Simulation summary

According to r2SCAN, rhombohedral Ti3Si4C7 in R3m, #160 has a mh* (harmonic average over directions) of 0.746 m₀.

According to MS0, tetragonal silver gallium selenide in P-4m2, #115 (ε_[110] = +0.8%, uniaxial) has a V/N of 24.9 A^3/atom. Measurements on unstrained AgGaSe2 (I-42d) find a volume of 24.26 Å³/atom (diffraction).

According to B3PW91, tetragonal SnHgCuAgS4 in I-4, #82 has a computed band gap of 1.11 eV.

At the r2SCAN level, Cs2SrCdCl6 in Fm-3m (remark: doubtful) shows a mh* (harmonic average over directions) of 1.875 m₀.

According to PBEsol, rhombohedral Cu3Zr2Si in R-3m, #166 has an E_form of -0.38 eV/atom.

At the HSE06+D3(BJ) level, monoclinic Ga2InTe2Se in Cm, #8 (+1.5% isotropic strain within the (001) plane) shows a computed min. direct gap of 1.712 eV.

According to PBEsol, Pt6Te3Se in R3 has a wavenumber of the lowest-lying optical phonon at the Brillouin zone centre (negative if imaginary) of 46.76 cm⁻¹.

According to HSE06, herzenbergite (tin monosulfide) (-1.5% isotropic strain within the (001) plane) has a largest Sn–ligand distance in the first coordination shell of 2.635 Å and a lattice strain Δd/d0 of the (001) planes of 2.289 %.

At the AM05 level, rhombohedral barium selenide in R3m, #160 shows a V/N of 35.5 A^3/atom. When BaSe (Fm-3m) is measured, the volume is 35.94 Å³/atom (diffraction).

According to MACE-MPA-0 (machine-learned potential), rhombohedral Pb2Ge2SeTe3 in R-3m, #166 has an E_form of -0.26 eV/atom.

At the optB88-vdW level, BaSrCdAs2 in Cmc21 shows a mh* (harmonic average over directions) of 0.227 m₀.

According to LDA, trigonal Ag3RbTe2 in P-3m1, #164 (remark: doubtful: it relaxed to a cell whose proportions differ from the given one's by over 8%) has a wavenumber of the lowest-lying optical phonon at the Brillouin zone centre (negative if imaginary) of 40.33 cm⁻¹.